First-principles data

Task: estimate the DFT (PBEsol) result for In3GaO6 (R32).
Answer: mean electron mass 0.16 electron masses

Task: estimate the DFT (PBE) result for MnCuSb (copper manganese antimonide) (F-43m) (remark: not the ground state).
Answer: volume 19.1 Å³ per atom

Q: What does revPBE give for BaAg2SnS4 (I222) (+4.5% shear strain between [100] and [010])?
A: The calculated band gap is 0.63 eV.
When unstrained BaAg2SnS4 (orthorhombic, I222) is measured, the band gap is 1.77 eV (single crystal).

Q: What does RPBE give for PbCaFeNbO6 (F-43m)?
A: The largest spin moment on one atom is 4.036 μB.

Q: What does DFT (PBEsol) give for LiAlS2 (lithium aluminum disulfide) (R3m)?
A: The density is 2.092 g/cm³, the mean distance to the nearest neighbour is 2.228 Å, the lattice constant a is 3.751 Å, the lattice constant c is 19.16 Å and the mean distance from the S site to its 4 nearest neighbours is 2.333 Å.

Task: estimate the DFT (PBEsol) result for HfTi3Si8 (C222) (+2% biaxial strain in the (001) plane, other dimensions held).
Answer: density of states within about 0.4 eV of the Fermi level 0.357 states/eV per atom

Task: estimate the DFT (PBEsol) result for Na2GeO2 (C2/c).
Answer: volume 16.8 Å³ per atom

Q: What does SCAN give for TaNbW2 (C2/m) (C2/m-type order, 67% pairs of dissimilar atoms)?
A: The calculated band gap is 0.00 eV.

Task: estimate the DFT (PBE) result for Hf2Ta3CrC6 (Cm).
Answer: volume 11.3 Å³ per atom

Q: What does DFT (PBEsol) give for Ba2LaCu3O7 (Pmmm) (remark: doubtful)?
A: The density of states within about 0.4 eV of the Fermi level is 0.363 states/eV per atom.

Task: estimate the MACE-MPA-0 (machine-learned potential) result for CuCrTiS4 (Ima2).
Answer: volume 17.8 Å³ per atom

Q: What does RPBE give for FePtNi2 (Pmma) (under uniaxial strain of -2.4% in the [100] direction)?
A: The net moment is 1.19 μB per atom.

Q: What does SevenNet-0 (machine-learned potential) give for MgTa2O6 (magnesium ditantalate) (P-421m)?
A: The volume is 11.9 Å³ per atom.
In the lab, MgTa2O6 (P42/mnm) shows a volume of 11.38 Å³/atom (diffraction).

Task: estimate the DFT (PBE) result for ScAl2N3 (Cm) (remark: doubtful).
Answer: hole mass (harmonic mean over directions) 3.175 m_e

Q: What does DFT (PBE) give for beta′-AuZn?
A: The density is 13.46 g/cm³, the mean distance to the nearest neighbour is 2.760 Å, the lattice constant a is 3.187 Å and the mean distance from the Au site to its 8 nearest neighbours is 2.760 Å.
As measured, it has a = 3.152 Å (CsCl type (B2)).

Task: estimate the DFT (PBEsol) result for GaAlSb2 (P-4m2).
Answer: calculated smallest direct gap 0.489 eV

Q: What does DFT (PBEsol) give for SnSi2O6 (C222) (lattice fixed to that of GeSi2O6)?
A: The mean distance to the nearest neighbour is 1.634 Å and the mean distance from the Sn site to its 4 nearest neighbours is 1.918 Å.

Task: estimate the DFT (PBE) result for TaAg (Cmmm) (lattice fixed to that of WAg).
Answer: density of states within about 0.2 eV of the Fermi level 0.674 states/eV per atom and mean Fermi velocity 5.852 10⁵ m/s

Q: What does SevenNet-l3i5 (machine-learned potential) give for ZnSn2PbO4 (I4mm)?
A: The shear modulus (Hill average) is 14.58 GPa, the Young's modulus (Hill average) is 38.56 GPa, the Poisson's ratio (Hill average) is 0.323, the longitudinal speed of sound in a polycrystal is 2.949 km/s, the transverse speed of sound in a polycrystal is 1.509 km/s and the elastic Debye temperature is 189.9 K.

Task: estimate the DFT (PBE) result for B2Nb2SO7 (Cm) (-1% biaxial strain in the (010) plane).
Answer: hole mass (harmonic mean over directions) 1.283 m_e, energy relative to the unstrained cell 2.791 meV/atom and mean in-plane stress, positive in tension -4.342 GPa

Task: estimate the DFT (PBEsol) result for PtCuAl2 (P4/mmm).
Answer: calculated band gap 0.00 eV

Q: What does HSE06@PBE give for K2WO4 (potassium orthotungstate) (Fd-3m)?
A: The calculated smallest direct gap is 6.460 eV.

Q: What does BLYP give for a sheet of Mo2S3Se (+2.4% biaxial strain in its plane) (remark: doubtful)?
A: The ionization potential is 5.59 eV.

Task: estimate the DFT (PBEsol) result for Sn2NCl (P-4m2).
Answer: lowest optical phonon at the zone centre (negative if imaginary) -47.20 cm⁻¹